Calculated properties

DFT-PBEsol predicts that Al8 Hf1 Y3 [P3m1, No. 156] has a calculated band gap Eg of 0.00 eV. r²SCAN+SOC predicts that zirconium monogermanide (ZrGe) [Cmcm, No. 63] has a mean atomic volume of 18.8 Å3/atom. DFT (r2SCAN) gives TiV3Mo2C3 [P3m1] an E_f of -0.49 eV per atom. hybrid DFT (HSE06) gives Cu2SiS3 [Imm2] (-0.75% biaxial strain in the (010) plane) a calculated minimum vertical band gap of 1.293 eV, a strain energy of 0.956 meV per atom and an average of the two in-plane principal stresses (tension taken as positive) of -1.154 GPa. In the lab, unstrained Cu2SiS3 (Cc) shows a band gap of 2.56 eV (powder). GLLB-SC predicts that Al1 Bi1 O6 Zn2 [R3, No. 146] ((112̄0) biaxial strain, ε∥ = -3%, ε⊥ = 0) has a calculated band gap Eg of 2.53 eV. hybrid DFT (HSE06) predicts that Ag1 Rh2 Sc1 [P4/mmm, No. 123] has an E_f of -0.54 eV per atom. r²SCAN+D3(BJ) gives hexagonal tungsten disilicide [P6₂22, No. 180] ((101̄0)-plane biaxial strain: +1%) a strain energy of 4.592 meV per atom and an average of the two in-plane principal stresses (tension taken as positive) of 5.491 GPa. DFT (LDA) gives Al1 As1 Ga4 N4 [R3m, No. 160] a density of states within about 0.2 eV of the Fermi energy of 0.134 states/eV per atom. MACE-MPA-0 (machine-learned potential) predicts that Cu1 In2 Ti2 Zr1 [I4/mmm, No. 139] (remark: without LO-TO splitting) has an ω_max(Γ) of 197 cm-1. DFT (r2SCAN) predicts that Ag1 Pt2 Zn1 [P4/mmm, No. 123] has an ab-plane electron-phonon resistivity at 300 K of 3.296 μΩ-cm, a phonon-limited electrical resistivity ρc at 300 K of 3.878 μΩ-cm, an electron-phonon coupling parameter of 0.181 and an electron mean free path (EMFP) at 300 K of 29.51 nm. hybrid DFT (HSE06) predicts that CdZn3STe3 [Amm2] has an electron effective mass of 0.15 m0. PET-MAD-S 1.6 (machine-learned potential) gives Pb5C4Ge [I-4] (remark: without LO-TO splitting) an ω_max(Γ) of 475 cm-1. r²SCAN+rVV10 predicts that Fe2 Ga1 Mo1 N1 [P4/mmm, No. 123] (remark: doubtful: it includes the strain energy of another functional's geometry) has an E_f of -0.22 eV per atom. hybrid DFT (HSE06) predicts that wurtzite gallium(III) arsenide has a calculated band gap Eg of 1.35 eV. Measurements on GaAs (phase not stated) find a band gap of 1.4 eV (n+ layer, rounded value). DFT (r2SCAN) predicts that Co3 Ru3 Ta1 Ti1 [P4mm, No. 99] has a room-temperature resistivity of 41.3 μΩ-cm. DFT-PBEsol predicts that Rb2AuCl [Cmcm] (-1.2% uniaxial strain along [010]) has a mean atomic volume of 35.2 Å3/atom. MN15-L predicts that Al4 As5 B1 [R3m, No. 160] has a hole conductivity effective mass (directional harmonic mean) of 0.286 m0. hybrid DFT (HSE06) predicts that Ge2 La1 Pd1 Zn1 [I4̄m2, No. 119] ((110)-plane biaxial strain: +2%) (remark: without LO-TO splitting) has an ω_max(Γ) of 216 cm-1. rVV10 predicts that Br6 Li2 Te1 [R3̄, No. 148] has an elastic constant C33 of 26.22 GPa, an elastic constant C44 of 6.72 GPa, a maximum zone-centre vibrational frequency of the computational cell of 253.9 cm-1 and a polycrystalline Poisson's ratio ν (Hill average) of 0.275. hybrid DFT (HSE06) predicts that Bi2 Mg1 Ni2 Y1 [P3̄m1, No. 164] has a mean atomic volume of 20.0 Å3/atom. B3LYP gives B2 N1 P1 [P4̄m2, No. 115] ((001)-plane biaxial strain: +1%) a calculated minimum vertical band gap of 2.180 eV. DFT (r2SCAN) gives N1 Ta1 V2 [C2/m, No. 12] a mean atomic volume of 12.3 Å3/atom. hybrid DFT (HSE06) predicts that 10H-silicon carbide [P3m1, No. 156] has a calculated minimum vertical band gap of 4.155 eV. When SiC (cubic, F-43m) is measured, the smallest direct gap is 6.0 eV (300 K). hybrid DFT (HSE06) gives La3NAs2 [Immm] a calculated band gap Eg of 0.00 eV.